First-principles data

With DFT-HSE06, we obtain for SnAl2Na2As4 (P-421m, no. 113) a computed energy band gap of 0.16 eV.

With HSE06+D3, we obtain for Bi2CuB2O7 (P-421m) a computed energy band gap of 2.74 eV.

With evGW0, we obtain for XeF8Te (R-3, no. 148) a computed energy band gap of 8.28 eV.

Calculations on V6Hf2CuO18 (P-1, no. 2) with DFT-HSE06 yield a computed energy band gap of 2.69 eV.

Calculations on monocalcium aluminate (Pnma, no. 62) with DFT-HSE06 yield a computed energy band gap of 5.97 eV.

Calculations on CuHg2Cd8MoTe8Se4 (Cm) with r2SCANh yield a computed energy band gap of 0.75 eV.

With DFT-r2SCAN, we obtain for SnIn2ZnN4 (Pmn21, no. 31) a computed energy band gap of 0.27 eV.

Calculations on Na2TlPt3Ir3B7N7Te12 (P3) with DFT-HSE06 yield a computed energy band gap of 0.51 eV.

Calculations on Rh2CaO4 (Pnma, no. 62) with DFT-HSE06 yield a computed energy band gap of 2.77 eV.

Calculations on VLa3O6 (Cmc21, no. 36) with DFT-HSE06 yield a computed energy band gap of 2.59 eV.

Calculations on Al7O9N (C2/m, no. 12) with DFT-r2SCAN yield a computed energy band gap of 5.39 eV.

With DFT-HSE06, we obtain for Hf2MgLi2N4 (P63/mmc, no. 194) a computed energy band gap of 2.50 eV.

Calculations on Cd2Ca3As2Se2 (R-3m, no. 166) with DD-RSH-CAM with spin-orbit coupling yield a computed energy band gap of 2.09 eV.

With DFT-HSE06, we obtain for Sc2YK3Se2S4 (C2/m, no. 12) a computed energy band gap of 2.79 eV.

Calculations on Sn2Nb2O7 (Fd-3m) with DFT-HSE06 yield a computed energy band gap of 1.53 eV. In experiments on Sn2Nb2O7 (Fd-3m), the band gap is 2.4 eV (pyrochlore).

With DFT-r2SCAN, we obtain for Tc3Zr4BaSb (I4/mmm, no. 139) a computed energy band gap of 0.00 eV.

Calculations on GaPdLa2 (P21/m, no. 11) with DFT-r2SCAN yield a computed energy band gap of 0.00 eV.

With DFT (LDA), we obtain for SnPd6Y (Fm-3m, no. 225) a computed energy band gap of 0.00 eV.

With DFT-HSE06, we obtain for ordered Ba2Zr0.8Ti0.2S4 (I4/m, no. 87) a computed energy band gap of 1.20 eV.

With DFT-HSE06, we obtain for Li2ScHfN3 (P21/m) a computed energy band gap of 2.35 eV.

Calculations on zinc aluminum telluride (Pnma, no. 62) with HSE06+D3 yield a computed energy band gap of 2.08 eV.

With G0W0 with spin-orbit coupling, we obtain for LaSrAsS (R3m, no. 160) a computed energy band gap of 1.40 eV.

With DFT-HSE06, we obtain for GdFeO3-type PaNaO3 a computed energy band gap of 5.08 eV.

With G0W0 with spin-orbit coupling, we obtain for BiLaOS2 (R-3m, no. 166) a computed energy band gap of 1.47 eV. When BiLaOS2 (tetragonal layered, CeOBiS2 type, P4/nmm) is measured, the band gap is 1.0 eV (powder, diffuse reflectance).